AgAl$_3$ (space group P6$_3$/mmc)
functional: r²SCAN
mean density of states in a window of roughly ±0.2 eV centred on E$_F$: 0.426 states/eV per atom

Cd2SnSe3S (space group Cc)
functional: r²SCAN
formation enthalpy: -0.54 eV/atom

Sr$_2$CoH$_5$ (space group I4mm)
functional: mBJ
hole effective mass (harmonic mean over directions): 1.799 m₀

Rb$_2$AsSiH (space group P2$_1$/m)
functional: GGA-PBEsol
bulk elastic modulus: 23 GPa

Nb$_3$W$_2$Mo$_3$ (space group Immm), (001) biaxial strain, ε$_∥$ = +2%, ε$_⊥$ = 0
functional: r²SCAN
remark: doubtful
E$_{strained}$ − E$_{unstrained}$: 21.93 meV/atom

In$_2$AlN$_2$As (space group P3m1), (0001) in-plane biaxial strain of +1%
functional: r²SCAN
mean in-plane stress (negative in compression): 1.861 GPa

Cu2MoO4 (space group Fd-3m)
functional: LAK
volume: 11.8 Å3/atom

Cs$_2$UO$_2$Cl$_4$ (space group C2/m), (001) in-plane biaxial strain of +2.25%
functional: r²SCAN
remark: doubtful
hole effective mass (harmonic mean over directions): 5.730 m₀

rock-salt CdO, uniaxially strained by -3% along [001]
functional: r²SCAN
volume: 12.9 Å3/atom
measured: unstrained CdO (Fm-3m): volume = 12.95 Å³/atom (diffraction)

TiCrP (space group P-62m), +2.4% biaxial strain in the (0001) plane
functional: HSE
calculated E$_{gap}$: 0.00 eV

ZrCr2B4 (space group Immm), on the lattice of TaCr2B4
functional: r²SCAN
mean distance to the closest neighbouring atom: 1.955 angstrom
average nearest-neighbor distance at the 12-coordinate Zr site: 2.407 angstrom

InCuO (space group P2$_1$/m)
functional: r²SCAN
d$_{min}$(Cu–first shell): 1.829 angstrom
maximum first-shell bond length around copper: 1.873 angstrom

LiTiPb$_2$O$_6$ (space group R3), uniaxially strained by -1.5% along [1$\bar{1}$00]
functional: BLYP
mean density of states in a window of roughly ±0.2 eV centred on E$_F$: 0.295 states/eV per atom

ordered PbSe$_{0.75}$Te$_{0.25}$ (space group P4mm)
functional: rev-vdW-DF2
volume: 30.7 Å3/atom

CoAgAu$_5$ (space group R3m)
functional: SevenNet-0 (machine-learned potential)
remark: without LO-TO splitting
maximum zone-center phonon frequency (no LO-TO splitting): 213 cm^-1

In$_3$Ga$_3$P$_5$As (space group P3m1), uniaxially strained by -2% along [1$\bar{1}$00]
functional: r²SCAN
calculated direct gap E$_g$,dir: 0.971 eV